DFT results

formula & space group & system & theory & remark & result & observed \\
\hline
rutile GeO2 & P42/mnm & (100) surface, 6.6 Å film & DFT-PBE & - & valence band maximum below the vacuum level 8.5 eV & - \\
GaAlNAs & R3m & (11$\bar{2}$0) surface plane, 5.4 Å film & DFT-PBEsol & - & γ$_{surf}$ 0.6 J m-2 & - \\
In$_{2}$NP & R3m & neutral In vacancy (next to 1 N), 28-atom cell & LAK & - & density of electronic states g(E) within roughly 0.4 eV on either side of the Fermi level 0.105 states/eV per atom & - \\
VOCl & Pmmn & neutral vanadium vacancy, under +1.5% of biaxial strain in the (001) plane, 24-atom cell & rVV10 & - & net spin magnetization integrated over the cell 11 μB; maximum atom-resolved spin moment 1.241 μB & - \\
ordered Cs$_{0.5}$Rb$_{0.5}$H & R$\bar{3}$m & - & PBE+D3(BJ) & - & average volume per atom 29 A^3/atom & - \\
Li$_{2}$Al$_{2}$SiGe$_{3}$O$_{12}$ & P1 & - & DFT-PBE & - & average volume per atom 11 A^3/atom & - \\
Bi$_{2}$Te$_{3}$ & R$\bar{3}$m & 2D form, 1 layer & MACE-MPA-0+D3(BJ) (machine-learned potential) & - & energy of cleavage 0.5 J m-2 & - \\
Li$_{4}$NH & I4$_{1}$/a & (110) surface plane, 5.1 Å film & PBE+D2 & doubtful: it includes the strain energy of another functional's geometry & γ$_{surf}$ 1.1 J m-2 & - \\
ordered In$_{0.5}$Ga$_{0.5}$S & R3m & - & PET-OMat-S+D3(BJ) (machine-learned potential) & - & c$_{44}$ 9.77 GPa; polycrystalline Poisson's ratio ν (Hill average) 0.251 & - \\
zinc-blende ZnS & F-43m & (110) surface, 9.5 Å film & DFT-PBEsol & - & valence band maximum below the vacuum level 6.0 eV & ionisation energy 7.5 eV ((110) face, photoemission) \\
FeB-type TiSi & - & - & PBE+D2 & - & density of electronic states g(E) within roughly 0.2 eV on either side of the Fermi level 0.298 states/eV per atom & - \\
rhombohedral BiAlO$_{3}$ & - & (11$\bar{2}$0) surface plane, 8.1 Å film & SevenNet-l3i5 (machine-learned potential) & - & γ$_{surf}$ 1.0 J m-2 & - \\
2H-TaS$_{2}$ & P6$_{3}$/mmc & 2D form, 2 layers & DFT-PBE & - & electron work function 6.0 eV & TaS2 (P63/mmc): work function 5.6 eV \\
CdSnIBr3 & Cm & - & DFT (LDA) & - & average volume per atom 31 A^3/atom & - \\
Zn & - & (0001) film, about 7 Å thick, with Ga for the outermost Zn & PBEsol+SOC & - & density of electronic states g(E) within roughly 0.2 eV on either side of the Fermi level 0.428 states/eV per atom & - \\
HfTiV2O8 & Pm & - & PW91 & - & density of electronic states g(E) within roughly 0.4 eV on either side of the Fermi level 0.210 states/eV per atom; spin polarization near the Fermi level 76.81 %; maximum atom-resolved spin moment 0.988 μB & - \\
Sn$_{2}$WMoS$_{8}$ & Pmm2 & substitutional Ga impurity at the Sn site (site 1 of 2), 1 in 4 & rVV10 & - & ΔE$_{sub}$ 0.0 eV & - \\
CaNi$_{2}$Si & P6$_{3}$/mmc & (10$\bar{1}$0) surface plane, 3.4 Å film & DFT-PBE & - & electron work function 3.8 eV & - \\
Gd$_{4}$LuSc$_{3}$O$_{12}$ & P$\bar{1}$ & - & DFT-PBE & - & net magnetization 1.4 Bohr magnetons per atom & - \\
TiS & - & (11$\bar{2}$0) surface slab, about 8 Å thick & BLYP & - & electron work function 3.4 eV & - \\
MgCdZn$_{2}$Sn$_{2}$O$_{8}$ & Pm & - & HSEsol & - & calculated band gap E$_{g}$ 2.4 eV & - \\
TiO$_{2}$(B) & - & (001) surface plane, 19.0 Å film & LAK & doubtful: it includes the strain energy of another functional's geometry & γ$_{surf}$ 0.6 J m-2 & TiO2 (rutile, P42/mnm): mean surface energy 2.2 J/m² (calorimetry) \\
Li$_{3}$PSe$_{3}$S & Cm & - & PET-OMat-S+D3(BJ) (machine-learned potential) & - & average volume per atom 21 A^3/atom & - \\
ordered Hf$_{0.5}$Zr$_{0.5}$O$_{2}$ & Pmmn & - & DFT-PBE & - & unit cell dimension a 3.612 Å; lattice parameter b 3.612 Å; lattice constant c 10.52 Å; ρ$_{calc}$ 8.073 g/cm^3; average nearest-neighbor distance ⟨d$_{NN}$⟩ 2.076 Å; minimum interatomic distance 2.073 Å & - \\